At the PBEsol level, a (010) slab of InTe [C2/m] (4.4 Å thick) shows a mean distance to the closest neighbouring atom of 2.829 Å, a slab thickness between the outermost nuclei of 3.471 Å and a smallest interatomic separation of 2.810 Å.
According to HSE03, N substituting for O in wurtzite ZnO [P63mc] (6.25% N) has a theoretical largest energy gap near the Fermi level of 1.241 eV, a theoretical highest occupied to lowest unoccupied eigenvalue gap of 0.643 eV, a M_tot per cell of 1 μ_B and a highest spin magnetic moment among all atomic sites of 0.458 μ_B. In experiments on undoped ZnO (P63mc), the band gap is 3.3 eV (298 K).
According to SevenNet-0 (machine-learned potential), As substituting for S in zinc-blende ZnS [F-43m] (1 in 16) has an energy of substitution of 1.99 eV.
According to LDA, Fe incorporated on the Mn sublattice in KLiMnO₂ [C2/m] (site fraction 1/6) has a lattice parameter along the a axis of 10.73 Å, a cell parameter along the b axis of 3.320 Å, a lattice constant c of 8.057 Å, a mean distance between the dopant and its 4 nearest neighbours of 1.975 Å and a relative change in volume per atom of -0.873 %.
At the PBE+D3(BJ) level, a sheet of CdCl2 [R-3m] (1 layer) shows a CBM depth below vacuum of 4.02 eV.
At the PBE level, GaAl4As3Sb2 [R3m] shows a cell volume per atom of 26.1 Å^3/atom.
At the r2SCAN level, a (112̄0) slab of CuPt-type InGaAs₂ (8.3 Å thick) shows a γ_surf of 0.57 J/m2.
At the PBE level, BaSrNb₆O₁₂ [R3m] shows a density of states within about 0.4 eV of the Fermi energy of 0.409 states/eV per atom.
At the PBE+D4+SOC level, In2GaAlSe3S3 [P1] shows a formation enthalpy of -0.66 eV/atom.
At the r2SCAN level, In₄AsP₂Sb [I4̄2m] (remark: doubtful: it includes the strain energy of another functional's geometry) shows a formation enthalpy of -0.32 eV/atom.
According to PBE, Zn₅SSe₂Te₂ [Cm] has a lattice parameter along the a axis of 13.72 Å, a cell parameter along the b axis of 4.150 Å, a lattice constant c of 10.15 Å, a theoretical density of 5.110 g/cm3, a mean distance to the closest neighbouring atom of 2.475 Å and a cell angle beta (conventional cell) of 119.7 deg.
According to PBE+D3(BJ), a neutral Se vacancy (site 1 of 4) in Ga₂SeS [P3m1] (48-atom simulation cell, with respect to the elemental phases) has a ΔE_f of 2.52 eV.
According to PBEsol, a thin film exposing the (001) face of HfPdSi (t ≈ 11 Å, outermost Si atoms replaced with Ta) has a mean distance to the closest neighbouring atom of 2.561 Å, a distance between the outermost atomic planes of 10.15 Å and a separation between a replacement atom and the closest atom in the rest of the thin film of 2.584 Å.
At the PBE+D3(BJ) level, a two-dimensional crystal of Ta₂WS₆ [Cm] (2-layer stack) shows a cleavage energy of 0.58 J/m2.
At the PBE level, a (010) slab of W₃GeSi₅ [Imm2] (9.8 Å thick) shows a work function Φ of 4.86 eV.
At the PBE+D3(BJ) level, a neutral S vacancy (site 4 of 4) in TaW₃S₈ [Pmm2] (simulation box of 24 atoms) shows an average outward displacement of the defect's nearest neighbors of -0.034 Å and a maximum change in position of a host atom of 0.045 Å.
According to PBE+D3(BJ), 1T-SnSe₂ [P3̄m1] has a theoretical band gap of 0.35 eV. Experimentally, SnSe2 (P-3m1) has a band gap of 1.0 eV (1T layered hexagonal (trigonal), optical absorption).
According to r²SCAN+D4, a two-dimensional crystal of InGaSe₂ [P3̄m1] (3-layer stack) (remark: doubtful) has a CBM depth below vacuum of 4.52 eV.
At the PBEsol level, Cd incorporated on the Ga sublattice in In₂AlGaAsSb₃ [Amm2] (site fraction 1/4) shows an energy of substitution of 0.34 eV.
At the PBEsol level, InAs [I4̄m2] shows a cell volume per atom of 22.2 Å^3/atom. In the lab, InAs (F-43m) shows a volume of 27.79 Å³/atom (diffraction).
At the LDA level, a two-dimensional crystal of Bi₃SbSe₂Te₄ [Pm] (1 monolayer) (remark: doubtful) shows a CBM depth below vacuum of 4.71 eV.
At the PBE level, a (110) slab of rock-salt TaC (11.1 Å thick) shows a work function Φ of 4.08 eV. Experiment gives TaC (Fm-3m) a work function of 3.8 eV.
According to PBE, TaNb₃C₂N₂ [Pm] has a density of states within about 0.4 eV of the Fermi energy of 0.482 states/eV per atom.
At the LDA level, a neutral Sc vacancy (site 1 of 3) in Sc₇AlN₈ [Cmmm] (32-atom simulation cell, with respect to the elemental phases) shows a ΔE_f of 9.93 eV.